Simulation summary

- tetragonal CuIrMg4 [I422]: HSE06 (remark: without LO-TO splitting) highest-frequency Γ mode without LO–TO splitting 298 cm^-1
- hexagonal PdNbSi [P6_3/mmc]: mBEEF V/N 14.9 Å³/atom
- Cs2MoOCl5 [I4mm]: PBEsol bulk modulus B 11 GPa
- tetragonal YCaSe2 [P4/mmm]: PBEsol V/N 23.8 Å³/atom
- monoclinic Bi2InTl3Ba4As2 [Cm]: PBEsol (remark: doubtful) mean high-frequency relative permittivity 15.58, orientationally averaged refractive index in the long-wavelength limit 3.947
- trigonal Dy2O2Se [P-3m1]: MACE-MPA-0 (machine-learned potential) V/N 17.5 Å³/atom
- orthorhombic Rh3CuSc2Si4 [C222]: PBEsol theoretical VBM–CBM gap 0.00 eV
- cubic RhNi3 [Pm-3m]: r2SCAN lowest optical phonon frequency at Γ (imaginary shown as negative) 174.8 cm^-1
- orthorhombic Cu2LiKBr4 [I222], -0.5% uniaxial strain along [010]: PBEsol+D3 lowest optical phonon frequency at Γ (imaginary shown as negative) 19.22 cm^-1
- BaSi2 [P4332], +2% biaxial strain in the (111) plane: LDA V/N 24.8 Å³/atom [measured: unstrained BaSi2 (P-3m1): volume = 25.20 Å³/atom (diffraction)]
- monoclinic TeS2 [C2], +3.6% biaxial strain in the (100) plane, other dimensions held: GW (G₀W₀@r2SCAN) theoretical VBM–CBM gap 1.79 eV
- tetragonal ScAg2Ge [P4/mmm]: LDA (remark: without LO-TO splitting) highest-frequency Γ mode without LO–TO splitting 235 cm^-1
- monoclinic ZrHf2S4Se2 [Cm]: r2SCAN+D3(BJ) V/N 23.5 Å³/atom
- tetragonal AlTa [I4_1/amd]: HSE06 DOS near EF (about ±0.2 eV) 0.444 states/eV per atom, average Fermi velocity 6.108 10⁵ m/s
- rock-salt HfN [Fm-3m], +5.4% shear strain between [001] and [110]: LDA lowest optical phonon frequency at Γ (imaginary shown as negative) 520.5 cm^-1
- tetragonal InNbZr2 [P4/mmm]: vdW-DF-cx formation energy from the elements -0.21 eV per atom
- trigonal TiCrSi3C5 [P3m1]: r2SCAN cell length a 3.139 Å, cell length c 13.01 Å, ρ 3.653 g cm⁻³, mean nearest-neighbour (NN) spacing 1.909 Å, shortest Ti nearest-neighbour distance 1.984 Å, longest Ti–X distance (X = first-shell neighbor) 2.093 Å
- BaSrAg4Ge2Si2 [Amm2]: r2SCAN+rVV10 formation energy from the elements -0.33 eV per atom
- RuW3O8 [Immm]: HISS (remark: doubtful: the cell and its end members may not have kept one structure) formation energy referenced to the P42/mnm phases of RuO2 and WO2 -158.6 meV per atom
- B-type Y2O3, +1.5% uniaxial strain along [100]: HSE06 theoretical VBM–CBM gap 5.61 eV [measured: unstrained Y2O3 (Ia-3): band gap = 5.7 eV]
- monoclinic CdZn3SSe2Te [Cm]: DD-r2SCANH theoretical VBM–CBM gap 2.12 eV
- tetragonal TaRb2FrO4 [I-42m], -2% biaxial strain in the (001) plane: r2SCAN+D3(BJ)-ATM V/N 23.4 Å³/atom
- tetragonal Sn2Ir2Sm [I4/mmm]: PBEsol magnetic moment 1.18 μ_B/atom
- rhombohedral ZnHgCa2S4 [R3m]: r2SCAN V/N 26.6 Å³/atom